Simulation summary

formula, symmetry, system, method, remark, computed bandgap energy [eV], experiment
RbSr2TaO5, Immm, "(010) surface, 9.4 Å film", HSE03+SOC, -, 2.34, -
Ba2SrS3, -, "(100)-oriented slab, about 11 Å thick ({110} on the underlying cubic axes), with Pb for the outermost Ba", r2SCAN meta-GGA, -, 1.47, -
Sr2HfSe4, P21/m, -, GW (G₀W₀@PBE), -, 3.29, -
CaZrAsPO8, Cm, -, r2SCAN meta-GGA, -, 4.01, -
thallium manganese chloride(0 1 0) surface, Pnma, 5.6 Å film, HSE06 hybrid DFT, -, 4.57, -
CaCuBi, P63mc, "(10-10) surface, 15.9 Å film", HSE06 hybrid DFT, doubtful, 0.22, -
Nb3N2(0001) surface, R-3c, 10.3 Å film, DFT (PBEsol), -, 0.00, -
Hf2TaNi, P4/mmm, "(110) surface, 8.8 Å film", HSE06 hybrid DFT, -, 0.00, -
double perovskite Ca2ScSbO6, -, -, HSE06 hybrid DFT, -, 5.85, -
niobium disulfide, Cmcm, -, r2SCAN+D3(BJ), -, 0.00, "NbS2 (phase not stated): band gap = 0 eV (a metal, no gap)"
Pd8GaTe2(0 1 0) surface, P-1, 12.0 Å film, EV93, -, 0.00, -
hR24-tungsten triboride(10-10) surface, R-3m, 7.5 Å film, HSE06 hybrid DFT, -, 0.00, -
FeCo4Ge, C2/m, "(100) surface, 14.9 Å film", HSE06 hybrid DFT, -, 0.00, -
AsSeCl, P3m1, "atomically thin sheet, 1 layer", rSCAN, -, 1.74, -
AuCu2NiSn2(1 0 0) surface, C2/m, 6.5 Å film, HSE03, -, 0.00, -
TaMo6, I4/mmm, -, HSE06 hybrid DFT, -, 0.00, -
Ca3YHf2As6(0 1 0) surface, C2/m, 5.9 Å film, HSE06 hybrid DFT, -, 0.00, -
RbCl2(1 0 0) surface, I4/mmm, 11.2 Å film, HSE06 hybrid DFT, -, 3.44, -
Pt3TeS2Se3, Cm, "atomically thin sheet, 1 layer", DFT-LDA, -, 1.22, -
wolframite-type gallium tantalate(0 0 1) surface, -, 5.0 Å film, DFT (PBEsol), -, 2.86, "bulk GaTaO4 (P2/c): band gap = 4.61 eV (powder, diffuse reflectance)"
SrScAs(1 0 0) surface, I4/mmm, 4.4 Å film, HSE06 hybrid DFT, -, 0.00, -
SrGaBi(1 0 0) surface, Pnma, 12.5 Å film, HSE06 hybrid DFT, -, 0.00, -
Y3PtAu2In3, P-62m, "(10-10) surface, 19.9 Å film", vdW-DF3-opt1, -, 0.00, -
Sr6S5Se, C2/m, "(010) surface, 6.4 Å film", HSE06 hybrid DFT, -, 2.12, -